With HSE12s, we obtain for NaLaSn2O6 (R3) (remark: doubtful) a min. optical phonon freq. at Γ (imag. as negative) of -48.42 1/cm.
With HSE06 hybrid DFT, we obtain for GaAs (gallium monoarsenide) (No. 194) (remark: doubtful) a mean magnitude of the group velocity on the Fermi surface of 10.16 10⁵ m/s.
With MACE-MPA-0 (machine-learned potential), we obtain for Al2GaSb3 (No. 146) a ΔHf of -0.17 eV atom⁻¹.
Calculations on AgAuCuPSe4 (I-4) with LAK yield an electron effective mass of 0.07 m₀.
With SCAN+rVV10, we obtain for SrNi2Al (No. 166) a density of electronic states g(E) within roughly 0.2 eV on either side of the Fermi level of 0.538 states/eV per atom and a mean magnitude of the group velocity on the Fermi surface of 4.439 10⁵ m/s.
With DFT (PBEsol), we obtain for Pb3C2Ge (No. 8) a density of electronic states g(E) within roughly 0.4 eV on either side of the Fermi level of 0.192 states/eV per atom.
With SevenNet-0 (machine-learned potential), we obtain for Cs3FBr2 (No. 164) a min. optical phonon freq. at Γ (imag. as negative) of 31.87 1/cm.
With DFT-LDA, we obtain for KNaAg2C4N4 (No. 10) a relative permittivity εr (electronic contribution, averaged over directions) of 2.764 and a zero-frequency electronic refractive index (directional average) of 1.663.
Calculations on In2Ga2As3Sb (No. 156) (under uniaxial strain of +1.6% in the [1-100] direction) with r2SCAN+D3(BJ)+SOC yield a total energy per atom referenced to zero strain of 1.758 meV atom⁻¹ and a uniaxial tensile stress (negative in compression) of 1.274 GPa.
Calculations on FeB-type hafnium monosilicide (No. 62) with r2SCAN meta-GGA yield a cell volume per atom of 16.9 Å^3/atom. Experimentally, it has a volume of 16.97 Å³/atom (diffraction).
With r2SCAN meta-GGA, we obtain for YVO4 (yttrium vanadate) (No. 141) a bulk modulus of 141 GPa. In experiments on YVO4 (I41/amd), the bulk modulus is 138 GPa.
With DFT (PBEsol), we obtain for Y3Ir2CuAl3 (P-62m) a ΔHf of -0.73 eV atom⁻¹.
With r2SCAN meta-GGA, we obtain for InAl4P3As2 (No. 44) (-3.6% biaxial strain in (001), no Poisson relaxation) a min. optical phonon freq. at Γ (imag. as negative) of 62.38 1/cm.
Calculations on SrRuTeO6 (P312) (-2.4% uniaxial strain along [0001], other dimensions held) with DFT (PBEsol) yield a min. optical phonon freq. at Γ (imag. as negative) of 136.1 1/cm.
With DFT (PBEsol), we obtain for BaCaAuAs (F-43m) (remark: doubtful) a static dielectric constant of 46.7.
Calculations on Nb2HfC3 (No. 71) with PET-MAD-S 1.6 (machine-learned potential) yield a Voigt–Reuss–Hill shear modulus of 184.0 GPa, a modulus of elasticity (Hill average) of 448.8 GPa, a VRH Poisson's ratio of 0.220, a polycrystalline longitudinal sound velocity of 7.309 km/s, a transverse elastic wave velocity in the polycrystal of 4.380 km/s and an elastic-constant Debye temperature TD of 638.2 K.
With r2SCAN+rVV10, we obtain for Ca4CdTe5 (No. 139) a harmonic average of the effective mass of holes over crystal directions of 0.422 m₀.
Calculations on gray elemental selenium with PET-OMAD-S+D3(BJ) (machine-learned potential) (remark: doubtful: it relaxed to a cell whose proportions differ from the given one's by over 8%) yield a cell volume per atom of 22.4 Å^3/atom. Experimentally, it has a volume of 26.10 Å³/atom (diffraction).
With vdW-DF3-opt1, we obtain for ordered SrTe0.75S0.25 (No. 221) a bulk modulus of 40 GPa.
Calculations on Sr2CuInO3Se (No. 129) with HSE06 hybrid DFT yield a calculated smallest direct gap of 1.609 eV. Measurements on it find a band gap of 1.88 eV (powder, diffuse reflectance).
With r2SCAN meta-GGA, we obtain for BaCa2Br6 (No. 162) an a of 7.444 Å, a c of 6.934 Å, a volumetric mass density of 3.478 g/cm3, an average nearest-neighbor distance of 2.934 Å and an average distance between Br and its 3 nearest neighbours of 3.011 Å.
With r2SCAN+SOC, we obtain for Mg2HgZn2Se5 (No. 160) an electron effective mass of 0.13 m₀.
Calculations on NaGaH4 (F-43m) with GAM (remark: without LO-TO splitting) yield a highest Γ-point phonon frequency of 1817 1/cm.
With r2SCAN meta-GGA, we obtain for CdHg2ZnS4 (Cm) (-1% uniaxial strain along [100]) (remark: without LO-TO splitting) a highest Γ-point phonon frequency of 315 1/cm.